crystal & space group & system & experimental value & method & remark & result \\
\hline
AgBa2Sb & Fm-3m & - & - & r2SCAN+rVV10 & - & magnetic moment per atom 0.0 μB/atom \\
MgAl2P2S & Pmn21 & - & - & HSEsol & - & magnetic moment per atom 0.0 μB/atom \\
AlZrRu2 & Fm-3m & - & - & HSE06 hybrid DFT & - & formation energy from the elements -0.9 eV atom⁻¹ \\
Mo8IrIn15O48 & Cmm2 & - & - & r2SCANh & - & volumetric mass density 6.59 g/cm3 \\
CuAgO2 & C2/m & - & CuAgO2 (R-3m): volume 12.39 Å³/atom (diffraction) & r2SCAN meta-GGA & - & atomic volume 12 Å³/atom \\
SrCaO4H2 & P-1 & - & - & r2SCAN meta-GGA & - & formation energy from the elements -2.0 eV atom⁻¹ \\
Nb10TiFeCa8Tl4O39 & P1 & - & - & r2SCAN+U & - & calculated minimum direct energy gap 1.35 eV \\
Nb3Ge & P42/n & neutral Nb vacancy, Nb-rich & - & r2SCAN meta-GGA & - & energy of formation 2.6 eV \\
(001) MoO5P surface & P4/n & on: cation & - & r2SCAN+U & - & adsorption energy for H2O bound to a cationic metal or metalloid centre -0.83 eV; adsorption energy for NH3 bound to a cationic metal or metalloid centre -1.00 eV; H2O adsorption energy minus NH3 adsorption energy on a metal/metalloid cation 0.18 eV \\
(105) MoB-type tungsten monoboride surface & - & - & - & DFT (PBEsol) & - & specific surface energy 3.1 J m⁻² \\
RhNiPrAs2 & P4/nmm & compare: mixture & - & PBEsol against the same mixture relaxed again & - & E(compound) − E(competing-phase mixture) in PBEsol -78 meV/atom \\
ZrHfC2 & Fd-3m & - & - & r2SCAN meta-GGA & - & shear modulus 183 GPa; E 437 GPa \\
TiSi2N4 & P21/m & - & - & r2SCAN meta-GGA & - & volumetric mass density 3.30 g/cm3; energy relative to competing phases 123 meV/atom; energy of cohesion 6.04 eV atom⁻¹ \\
Ir4TaGe & Cm & - & - & r2SCAN meta-GGA & - & shear modulus 126 GPa; E 330 GPa \\
SrCaAlTaO6 & I-4 & ion: Mn2+, site: Ca & - & r2SCAN+U, scaled to measurement & - & Mn²⁺ luminescence energy from r2SCAN+U 1.80 eV \\
Cu4Te5Br & Pmmn & - & - & a learned potential, on a structure that the potential relaxed and DFT didn't & - & mean atomic volume of the structure optimised with a machine-learned potential and not with DFT 24.61 Å³/atom; E_f (MLIP energy and geometry, not DFT-relaxed) -0.061 eV atom⁻¹; ML-potential decomposition energy (negative if stable, structure relaxed by the potential and not by DFT) 110 meV/atom \\
Ir3Cr & I4/mmm & - & - & r2SCAN meta-GGA & - & shear modulus 207 GPa; E 507 GPa \\
Cs3P7 & Cm & - & - & r2SCAN meta-GGA & - & magnetic moment per atom 0.0 μB/atom \\
Li2PbGeS4 & I-42m & - & - & r2SCAN meta-GGA & - & formation energy from the elements -1.0 eV atom⁻¹ \\
ReTi4Mg3N8 & R-3m & - & - & r2SCAN meta-GGA & - & bulk modulus 244 GPa \\
GeSiB5 & C2 & - & - & r2SCAN meta-GGA & - & atomic volume 11 Å³/atom \\
Zn2InAsSe2 & Imm2 & - & - & r2SCAN+rVV10 & - & magnetic moment per atom 0.0 μB/atom \\
(0001) Hf2InAsTe2 surface & P-3m1 & - & - & r2SCAN+rVV10 & - & work function 3.4 eV \\
Be2RaAs2 & I4/mmm & elements: metals & - & r2SCAN meta-GGA & another defect is cheaper & lowest antisite pair formation energy 4.99 eV \\
elpasolite Cs2NaLuCl6 & Fm-3m & - & - & r2SCAN meta-GGA & - & electronic contribution to the dielectric constant from r2SCAN 2.73 \\
TiPbI6 & P-3m1 & - & - & r2SCAN+rVV10 & - & volumetric mass density 4.75 g/cm3; energy relative to competing phases 17 meV/atom; energy of cohesion 2.88 eV atom⁻¹ \\
NbInAl2 & I4/mmm & - & - & DFT (PBEsol) & - & shear modulus 85 GPa; E 207 GPa \\
Nb2Hg2O7 & Fd-3m & - & - & r2SCAN+rVV10 & - & atomic volume 13 Å³/atom \\
CoThC & P42/mmc & - & - & r2SCAN meta-GGA & - & maximum atomic magnetic moment μ_max 0.83 μB; magnetization 0.00 T; magnitude of the spin polarization at the Fermi level 0.00 %; ferromagnetic stabilization energy relative to the lowest competing magnetic order -13 meV per magnetic atom \\
Sn3Ge5O12 & R-3 & - & - & r2SCAN meta-GGA & - & atomic volume 15 Å³/atom \\
orthorhombic Sn2Ni3 & - & - & - & r2SCAN meta-GGA & - & bulk modulus 147 GPa \\
MgSnN2 & P3m1 & - & MgSnN2 (alloy, Fm-3m): band gap 2.3 eV & HSE06 hybrid DFT & - & calculated minimum direct energy gap 2.65 eV; calculated fundamental gap including spin–orbit effects 2.51 eV \\